Simulation summary

| Formula | Space group | System | Method | Remark | Result | experimental value |
|---|---|---|---|---|---|---|
| CoCuAl | I4mm, no. 107 | uniaxial strain ∥ [110]: -3.6% | GGA-PBEsol | without LO-TO splitting | highest Γ-point phonon frequency 335 cm-1 | - |
| pyrite-type MgO2 | - | - | HSE | - | lattice parameter along the a axis 4.834 angstrom; mass per unit volume 3.312 g/cm³; mean nearest-neighbor separation 1.667 angstrom; minimum distance from O to its nearest neighbors 1.460 angstrom; longest center-to-vertex distance in the O coordination polyhedron 1.460 angstrom | density = 3.3 g/cm³; MgO2 (Pa-3): a = 4.839 Å (nanostructure, powder XRD matched to a JCPDF card) |